Compound  Space group  System  Functional  Remark  Result  expt.
triclinic ICl₃  P1̄  -  TASK  -  calculated lowest direct bandgap 2.569 eV  -
monoclinic ordered Al₀.₅Ga₀.₅P₀.₅Sb₀.₅  Pm  -  r2SCAN+rVV10  -  calculated lowest direct bandgap 0.278 eV  -
tetragonal Cs₂GeCl₂At₂  I4/mmm  on the lattice of Cs2SnCl2At2  SCAN  -  hole effective mass mh* harmonically averaged over directions 1.037 m_0  -
orthorhombic GaAlS₃  Cmc2₁  -2.25% biaxial strain in the (010) plane  PBE0  -  calculated lowest direct bandgap 4.620 eV  -
rhombohedral Hf₂CrMn₃  R3̄m  -1.2% biaxial strain in the (10-10) plane  GGA-PBEsol  -  lattice parameter c 11.55 Å; crystallographic density Dx 11.58 g/cm³; avg. NN distance rNN 2.528 Å; smallest first-neighbour distance of chromium 2.397 Å; maximum distance from Cr to its first-shell neighbors 2.409 Å; perpendicular strain ε⊥ along the (101̄0) normal 1.236 %  -
ZrPt2S3Se3  P3m1  -  HSE06+D3  -  cell volume per atom 21.4 Å^3/atom  -
tetragonal BaCo₂Ga₂  I4/mmm  -  PET-OMat-S (machine-learned potential)  -  cell volume per atom 20.6 Å^3/atom  -
AgYIn2I6  R3  on the lattice of KYIn2I6  r²SCAN  -  calculated lowest direct bandgap 2.826 eV  -
AgGa3AsPSe2  P2  P2 order  GGA-PBEsol  -  E_form -0.37 eV/atom  -
triclinic Co₃P₂O₈  P1̄  -  HSE  doubtful: the cell isn't fully relaxed  E_form -2.07 eV/atom  -
C2H2Cl4  P21/c  -  MACE-MPA-0+D3(BJ) (machine-learned potential)  -  cell volume per atom 17.8 Å^3/atom  volume = 18.25 Å³/atom (150 K, diffraction)
trigonal ordered In₀.₅Ga₀.₂₅Al₀.₂₅As  P3m1  on the lattice of In2GaAlP4  GGA-PBEsol  -  bulk elastic modulus 100 GPa  -
RbZnAuTe2  Cmme  +2.4% biaxial strain in the (010) plane  HSE  -  cell volume per atom 35.4 Å^3/atom  -
trigonal La₂Al₂Pb₃Ge  P3m1  +1.6% uniaxial strain along [11-20]  HSE  -  cell volume per atom 28.5 Å^3/atom  -
orthorhombic PbSiOSe₂  P2₁2₁2₁  -  HSE  -  calculated energy gap 2.36 eV  -
M'-LuTaO₄  -  +2% biaxial strain in the (100) plane  HSEsol  -  calculated lowest direct bandgap 5.948 eV  -
hexagonal FeMg₂Al₃Ga₃  P6̄2m  -  GGA-PBEsol  -  E_form -0.02 eV/atom  -
tetragonal BaScSnF  P4/nmm  -  vdW-DF3-opt2  doubtful  hole effective mass mh* harmonically averaged over directions 0.734 m_0  -
hexagonal La₃Ag₂NiSn₃  P6̄2m  -  HSE  -  cell volume per atom 24.8 Å^3/atom  -
trigonal Cr₂Al  P3̄m1  spins up-up-down  r²SCAN  -  magnetic moment per atom 0.00 μ_B/atom  -
RhCo2  Fd-3m  -  DFT-LDA  -  E_form 0.12 eV/atom  -
monoclinic CoNiCu₄Al₄  Cm  -  GGA-PBEsol  -  E_form -0.21 eV/atom  -
Ta2TiSi3C6  P3m1  -  r²SCAN  -  lattice constant a 3.209 Å; lattice parameter c 16.23 Å; crystallographic density Dx 6.494 g/cm³; avg. NN distance rNN 1.956 Å; smallest first-neighbour distance of titanium 1.987 Å; maximum distance from Ti to its first-shell neighbors 2.122 Å  -
Hf3VC3N  R3m  -  HSE  -  average DOS within approximately ±0.2 eV of the Fermi level 0.120 states/eV per atom  -